Calculated properties

Q: What does PBEsol give for rock-salt niobium nitride?
A: The single-crystal elastic constant C44 is 79.94 GPa, the Poisson's ratio (Voigt–Reuss–Hill average) is 0.321, the longitudinal sound velocity vl (polycrystalline) is 7.828 km/s, the transverse elastic wave velocity in the polycrystal is 4.023 km/s and the Debye temperature from elastic constants is 612.7 K.
In the lab, it shows a C44 of 117 GPa (295 K, neutron scattering), a Poisson's ratio of 0.26 (sound velocity) and a Debye temperature of 363 K (calorimetric, heat capacity). In the lab, NbN (hexagonal epsilon-NbN, P63/mmc) shows a longitudinal speed of sound of 8.77 km/s (ceramic, 300 K, ultrasonic interferometry) and a transverse speed of sound of 4.91 km/s (ceramic, 300 K, ultrasonic interferometry).

Q: What does PBEsol give for gold (Fm-3m)?
A: The single-crystal elastic constant C44 is 37.95 GPa, the Poisson's ratio (Voigt–Reuss–Hill average) is 0.430, the longitudinal sound velocity vl (polycrystalline) is 3.318 km/s, the transverse elastic wave velocity in the polycrystal is 1.161 km/s and the Debye temperature from elastic constants is 152.1 K.
Experimentally, Au (Fm-3m) has a C44 of 42 GPa (fcc, 298 K), a Poisson's ratio of 0.42 (fcc), a longitudinal speed of sound of 3240 m/s (293 K, hard drawn), a transverse speed of sound of 1.19 km/s (polycrystal) and a Debye temperature of 165 K (fcc).

Q: What does PBE give for rhombohedral bismuth (R-3m)?
A: The single-crystal elastic constant C44 is 7.34 GPa and the highest Gamma-point phonon wavenumber of the calculated cell is 101.0 cm⁻¹.
When it is measured, the C44 is 10.8 GPa (single crystal).

Q: What does rigid-ion Morse (force field) give for LiNbO3-type magnesium titanate?
A: The single-crystal elastic constant C44 is 97.93 GPa, the Poisson's ratio (Voigt–Reuss–Hill average) is 0.274, the longitudinal sound velocity vl (polycrystalline) is 9.265 km/s, the transverse elastic wave velocity in the polycrystal is 5.170 km/s and the Debye temperature from elastic constants is 788.0 K.
As measured, MgTiO3 (R-3) has a Debye temperature of 687 K (from elastic constants, from the density and sound velocities measured by Liebermann). As measured, MgTiO3 (ilmenite structure, R-3) has a longitudinal speed of sound of 8.38 km/s (polycrystal) and a transverse speed of sound of 4.49 km/s (polycrystal).

Q: What does MACE-MPA-0 (machine-learned potential) give for YBi2O4Cl (P4/mmm)?
A: The single-crystal elastic constant C44 is 9.89 GPa, the Poisson's ratio (Voigt–Reuss–Hill average) is 0.324, the longitudinal sound velocity vl (polycrystalline) is 3.770 km/s, the transverse elastic wave velocity in the polycrystal is 1.926 km/s and the Debye temperature from elastic constants is 248.1 K.

Q: What does PET-OMAD-S (machine-learned potential) give for Ga6Sb5Bi (P-4m2)?
A: The single-crystal elastic constant C44 is 32.53 GPa.

Q: What does r²SCAN+D4 give for KCdSb (P4/nmm)?
A: The single-crystal elastic constant C44 is 10.16 GPa, the Poisson's ratio (Voigt–Reuss–Hill average) is 0.276, the longitudinal sound velocity vl (polycrystalline) is 3.077 km/s, the transverse elastic wave velocity in the polycrystal is 1.712 km/s and the Debye temperature from elastic constants is 179.4 K.
Experiment gives it a longitudinal speed of sound of 2.688 km/s (tetragonal, ceramic, 300 K, ultrasonic echometer) and a transverse speed of sound of 1.565 km/s (tetragonal, ceramic, 300 K, ultrasonic echometer).

Q: What does LDA give for Mo (Im-3m)?
A: The single-crystal elastic constant C44 is 110.2 GPa.
In the lab, it shows a C44 of 109 GPa (single crystal, 293 K).